With GGA-PBEsol, we obtain for WReO6 [P4/mmm] a calculated density of 7.122 g/cm3 and a mean NN distance of 1.884 angstrom.
Calculations on chalcopyrite CuInSe2 [I-42d] with GGA-PBEsol yield a wavenumber of the lowest-lying optical phonon at the Brillouin zone centre (negative if imaginary) of 56.37 cm^-1.
Calculations on GaSbTe3 [R3m] with rev-vdW-DF2 (remark: doubtful: it includes the strain energy of another functional's geometry) yield a formation energy per atom of -0.12 eV/atom.
With r2SCAN meta-GGA, we obtain for beta-brass (CuZn) a bulk modulus K of 132 GPa. Experiment gives it a bulk modulus of 116.1 GPa (298 K, adiabatic, from single-crystal elastic constants, ultrasonic).
Calculations on LuRhCo [Imma] (-3% biaxial strain in the (001) plane) with GGA-PBEsol yield a largest Rh–ligand distance in the first coordination shell of 3.081 angstrom and a relative change in the (001) interplanar spacing of 3.670 %.
Calculations on Ti2Nb4C3 [P-3m1] with PET-OMat-S (machine-learned potential) yield a wavenumber of the lowest-lying optical phonon at the Brillouin zone centre (negative if imaginary) of 43.81 cm^-1.
With GGA-PBE, we obtain for 2H-SiC [P63mc] (+1.5% shear strain between [1-100] and [0001]) an electron effective mass of 0.36 mₑ. Experiment gives unstrained SiC (phase not stated) an electron mass of 0.6 m_e (mean value).
Calculations on ordered In0.75Ga0.25Te0.5Se0.5 [P3m1] (+1% uniaxial strain along [1-100]) with DFT-LDA yield an E(ε) − E(0) of 0.507 meV/atom and a uniaxial stress (+ tensile, − compressive) of 0.547 GPa.
With rSCAN, we obtain for Si2GeSn [P3m1] (+2.4% biaxial strain in the (11-20) plane, other dimensions held) a N(E) within ~0.2 eV of EF of 0.180 states/eV per atom.
Calculations on ordered Sc0.5Al0.5N [P3m1] with WC yield a computed Eg of 3.22 eV.
Calculations on TaMoIrCo5 [Amm2] (+3% biaxial strain in the (001) plane) with r2SCAN meta-GGA (remark: doubtful) yield a magnetic moment of 0.51 μ_B/atom.
With GGA-PBE, we obtain for Si2CGe [R3m] (+3% uniaxial strain along [0001]) a volume of 15.3 A^3/atom.
With PBEsol+U, we obtain for ZrGeO4 [I-4m2] an elastic stiffness coefficient c33 of 242.5 GPa, an elastic stiffness coefficient c44 of 32.54 GPa, a ν (Hill average) of 0.368, an isotropic aggregate VP of 6.910 km s⁻¹, a polycrystalline shear wave velocity of 3.155 km s⁻¹ and a Debye characteristic temperature from elastic data of 453.7 K.
Calculations on LaFeTi2O6 [I-42m] (on the lattice of LaFeSc2O6) with PBE+U yield a maximum site-projected spin moment of 3.636 μ_B.
With GGA-PBE, we obtain for TaSbO5 [Pmc21] (remark: doubtful: the gap is so narrow that the bands may be inverted) an electron effective mass of 0.52 mₑ.
With GFN1-xTB (tight binding), we obtain for ordered Sn0.125Si0.875C [R3m] a hole effective mass (harmonic mean over directions) of 1.581 mₑ.
Calculations on ordered PbHf0.5Ti0.5O3 [I4/m] (-2.25% biaxial strain in the (001) plane) with PW91 yield a computed Eg of 2.13 eV.
With PET-MAD-S 1.6 (machine-learned potential), we obtain for ordered InGa0.5Al0.5S3 [Cm] (+2% biaxial strain in the (010) plane) a volume of 23.1 A^3/atom.
Calculations on rock-salt CaS [Fm-3m] (+1.5% biaxial strain in the (001) plane) with PBE+D3 (remark: doubtful) yield an electron effective mass of 0.43 mₑ.
With GGA-PBEsol, we obtain for CuAl2-type Ta2Ni (remark: doubtful) a product of resistivity and electron mean free path along the c direction of 8.118 10⁻¹⁶ Ω m².
With rSCAN, we obtain for KIO3 [P1] a computed minimum vertical band gap of 3.294 eV. When KIO3 (P1) is measured, the optical gap is 4.02 eV (single crystal, 298 K, optical absorption edge).
With HSE06@PBE, we obtain for ordered In0.5Ga0.5N [R-3m] (on the lattice of InAlN2) a computed minimum vertical band gap of 1.898 eV. When In0.5Ga0.5N (alloy, wurtzite, P63mc) is measured, the band gap is 1.75 eV (film, 295 K, optical absorption).
With GGA-PBEsol, we obtain for GaAl2AsSb2 [P3m1] (remark: doubtful: the gap is so narrow that the bands may be crossed or inverted) a computed minimum vertical band gap of 0.042 eV.
With GGA-PBEsol, we obtain for ordered Ta0.5Nb0.5O2 [Cmmm] (at 9 GPa) a lattice constant a of 6.901 angstrom, a lattice parameter b of 6.909 angstrom, a lattice constant c of 2.840 angstrom, a calculated density of 8.286 g/cm3, a mean NN distance of 1.985 angstrom and a min. O–1NN distance of 1.978 angstrom.